periclase (magnesium oxide), uniaxial [001] strain of -2%
functional: rigid-ion Morse (force field)
volume per atom: 9.4 A^3/atom
experiment: unstrained MgO (Fm-3m): volume = 9.34 Å³/atom (296 K, diffraction)

MnCuN (space group P4/nmm), under 12 GPa pressure
functional: r²SCAN-L
magnetization M: 0.93 μB per atom

CrWCl2F4 (space group C2/m)
functional: r²SCAN
remark: doubtful: it includes the strain energy of another functional's geometry
alloy formation enthalpy from the R-3 parent compounds CrWF6 and CrWCl6: 6.900 meV per atom

PdB (space group P4/nmm)
functional: TM
remark: doubtful: the k-mesh, or the interpolation on it, may be too coarse
DOS within ~0.2 eV of EF: 0.270 states/eV per atom
mean Fermi velocity ⟨vF⟩: 4.566 10⁵ m/s

YNbO4 (space group I41/amd)
functional: r²SCAN
formation energy: -3.35 eV/atom

Ru3WO8 (space group Immm)
functional: PET-OMAD-S (machine-learned potential)
remark: doubtful: the cell and its end members may not have kept one structure
alloy formation enthalpy from the P42/mnm parent compounds RuO2 and WO2: -53.12 meV per atom

Ba2SrO3 (space group Immm)
functional: SevenNet-0 (machine-learned potential)
volume per atom: 20.6 A^3/atom

V2WIn (space group P4/mmm)
functional: HISS
remark: doubtful: a missing or small moment may come from starting with too little spin, or none
DOS within ~0.2 eV of EF: 0.564 states/eV per atom
mean Fermi velocity ⟨vF⟩: 3.558 10⁵ m/s

Pt5Sn (space group P-62m)
functional: r²SCAN-L
volume per atom: 16.4 A^3/atom

ordered Mg0.75Zn0.25O (space group P4/nmm)
functional: r²SCAN
a-axis length: 2.984 Å
lattice constant c: 16.86 Å
density ρ: 4.476 g/cm³
average nearest-neighbor distance ⟨dNN⟩: 2.098 Å

Ba3RhO6 (space group C2/m)
functional: GGA-PBEsol
remark: not the ground state
volume per atom: 16.2 A^3/atom

PbZnHg2S4 (space group I-42m)
functional: GLLB-SC
calculated VBM–CBM gap: 1.34 eV